crystal  symmetry  case  functional  remark  result  measured
D019 Fe3Ge(0001)  -  4.2 Å film  PBE  -  calculated band gap E_g 0.00 eV  -
Ge3C  P3m1  -  GFN1-xTB (tight binding)  -  volume 18.4 Å³ per atom  -
PdNiGe  P4/nmm  (001) surface, 12.6 Å film  PBEsol  -  WF 4.47 eV  -
PtHf4S8Te2  -  two-dimensional crystal  r2SCAN+rVV10  -  EA 4.98 eV  -
Ag  -  (0001) film, about 7 Å thick  PBEsol  -  near-Fermi-level density of states (DOS, window half-width ≈ 0.2 eV) 0.306 states/eV per atom  -
AlCrO2Cl2  Pmm2, no. 25  two-dimensional crystal, 2 layers  PBE  -  net magnetization 0.50 μB per atom  -
Sc2MgS4  I41/amd, no. 141  point defect Y_Sc, 1 in 8  HSE06  -  calculated widest DOS gap near the Fermi level E_F 2.646 eV; calculated energy of the lowest unoccupied state relative to the highest occupied state 2.646 eV  undoped Sc2MgS4 (Fd-3m): band gap = 3.0 eV (powder, 300 K, optical)
Al3Ga2P2As3(010)  Cm, no. 8  4.0 Å film  SCAN  doubtful: it includes the strain energy of another functional's geometry  specific surface energy 0.70 J/m²  -
GeSiO4(110)  I41md, no. 109  4.4 Å film  CHGNet 0.3.0 (machine-learned potential)  -  specific surface energy 0.64 J/m²  -
monoclinic MnLi2O3  -  point defect Va_Li^{×} (site 3 of 3), 36-atom cell, from the pure elements  r²SCAN  doubtful: it includes the strain energy of another functional's geometry  defect formation enthalpy ΔH_f 5.01 eV  -
ZrTiO4  Pmma  (100) surface, 5.8 Å film  r2SCAN+rVV10  -  specific surface energy 1.07 J/m²  -
Al2NiCo  Pmm2, no. 25  -  PBEsol  -  near-Fermi-level density of states (DOS, window half-width ≈ 0.2 eV) 0.621 states/eV per atom; average v_F 3.104 10⁵ m/s  -
Pt2Ge  I4/mmm, no. 139  -  PBEsol  -  volume 16.4 Å³ per atom  -
Ga3P2As(100)  Imm2, no. 44  7.8 Å film  PBEsol+D3  doubtful: it includes the strain energy of another functional's geometry  specific surface energy 1.01 J/m²  -
FeSi-type RuSi  P213, no. 198  -  PBEsol  doubtful: it includes the strain energy of another functional's geometry  formation energy from the elements -0.70 eV per atom  RuSi (phase not stated): formation enthalpy = -84.098 kJ/mol
C14 Mg2Ca  -  -  PBEsol  -  formation energy from the elements -0.12 eV per atom  formation enthalpy = -39.4 kJ/mol, or -0.136 eV/atom (Laves phase, 298 K, acid solution calorimetry)
MoWSe2Te2  Pmn21, no. 31  two-dimensional crystal, 1 layer  LDA  doubtful: it includes the strain energy of another functional's geometry  formation energy from the elements -0.34 eV per atom  -
BaCP2(10-10)  R-3m, no. 166  7.5 Å film  HSE06@PBE  -  calculated band gap E_g 1.58 eV  -
Zr3SiGe2N8  C2, no. 5  -  PBEsol  -  average electron effective mass 0.58 m₀  -
WHfC(11-20)  P3m1, no. 156  6.2 Å film  PET-OMat-S (machine-learned potential)  -  specific surface energy 2.79 J/m²  -
V5B2Si  Fmmm, no. 69  point defect Nb_V (3-fold site), 1 in 20  LDA  -  near-Fermi-level density of states (DOS, window half-width ≈ 0.4 eV) 0.455 states/eV per atom  -
Ga2TeSe  Cm  sheet, 1 layer  PBE+D3(BJ)  -  harmonic mean of the directional hole effective masses 0.371 m₀  -
RuB2  Pmmn, no. 59  point defect Pd_Ru, 1 in 16  r²SCAN  -  near-Fermi-level density of states (DOS, window half-width ≈ 0.4 eV) 0.264 states/eV per atom  -
CaF2  -  (111) thin film, about 9 Å thick  MS2  -  calculated band gap E_g 7.10 eV  -
NbAs  I41md  -  SevenNet-0 (machine-learned potential)  -  formation energy from the elements -0.61 eV per atom  -
SnAl3(100)  I4/mmm, no. 139  4.3 Å film  revPBE+SOC  -  WF 4.33 eV  -
Hf5NbC6  C2/m  (010) surface, 4.9 Å film  PBE  -  near-Fermi-level density of states (DOS, window half-width ≈ 0.2 eV) 0.486 states/eV per atom  -
HfSiTe(100)  P4/nmm, no. 129  9.1 Å film  WC  -  WF 4.25 eV  -
AlGa2NAs2(010)  Imm2, no. 44  7.7 Å film  PBE  -  valence band maximum below the vacuum level 4.42 eV  -
LiAg2Cd  P4/mmm  -  PET-MAD-S 1.6 (machine-learned potential)  -  elastic constant C44 42.97 GPa; Poisson's ratio (Hill) 0.358  -
Sc3AlIn2N6  C2/m  -  PET-OMat-S (machine-learned potential)  -  polycrystalline transverse sound velocity 4.553 km s⁻¹; θ_D^el 665.1 K  -
AlB3As4  P-43m, no. 215  -  r²SCAN  -  enthalpy of mixing ΔH_mix from the F-43m end members BAs and AlAs 223.9 meV per atom  -